{"compound": "La-Zn-Ga compound La₄Zn₃Ga", "space_group": "R3̄m, No. 166", "method": "r²SCAN+SOC", "volume per atom [A^3/atom]": 26.5}
{"compound": "B₂PAs", "space_group": "Pmc2₁, No. 26", "system": "(001)-plane biaxial strain: +2.4%", "method": "PET-OMat-S (machine-learned potential)", "elastic strain energy [meV atom⁻¹]": 16.98, "average in-plane normal stress (+ tensile, − compressive) [GPa]": 8.403}
{"compound": "Bi2S2Se", "space_group": "Immm", "method": "TASK", "me* [m₀]": 0.21}
{"compound": "beryllium mercury tin arsenide (BeHgSn₂As₄)", "space_group": "I4̄2m, No. 121", "method": "MACE-MPA-0 (machine-learned potential)", "stiffness matrix element C44 [GPa]": 29.01, "Voigt-Reuss-Hill Poisson ratio ν_VRH": 0.341, "longitudinal wave speed cL in a polycrystal [km s⁻¹]": 3.715, "isotropic aggregate VS [km s⁻¹]": 1.826, "Debye temperature from elastic constants [K]": 206.6}
{"compound": "barium tantalum oxide (BaTa₂O₆)", "space_group": "C2/m, No. 12", "observed": "BaTa2O6 (orthorhombic): band gap = 4.1 eV", "method": "PBEsol", "calculated energy band gap [eV]": 3.94}
{"compound": "Sr-Ag-Bi compound SrAgBi", "space_group": "Cmc2₁, No. 36", "observed": "SrAgBi (P63/mmc): volume = 29.10 Å³/atom (diffraction)", "method": "PBEsol", "volume per atom [A^3/atom]": 28.2}
{"compound": "Ga4AlAs3N2", "space_group": "C2", "method": "PET-OMAD-S (machine-learned potential)", "remark": "without LO-TO splitting", "highest phonon wavenumber at q = 0 (without LO–TO splitting) [cm^-1]": 577}
{"compound": "KRb3Pd2H4", "space_group": "Amm2", "system": "-1.6% uniaxial strain along [010]", "method": "PBEsol", "calculated energy band gap [eV]": 0.90}
{"compound": "K₂SnSeTe", "space_group": "P2₁/m, No. 11", "method": "BEEF-vdW", "hole effective mass (harmonic mean over directions) [m₀]": 0.536}
{"compound": "rubidium lanthanum bismuth sulfide (Rb₂LaBiS₄)", "space_group": "P2/m, No. 10", "method": "r²SCAN+SOC", "remark": "doubtful", "me* [m₀]": 0.55}
{"compound": "Zr₂N₂O", "space_group": "I4/mmm, No. 139", "system": "(001)-plane biaxial strain: +1.6%", "method": "LAK", "calculated Eg^dir [eV]": 2.388}
{"compound": "V3Ag", "space_group": "Pm-3n", "method": "PBEsol", "remark": "without LO-TO splitting", "highest phonon wavenumber at q = 0 (without LO–TO splitting) [cm^-1]": 250}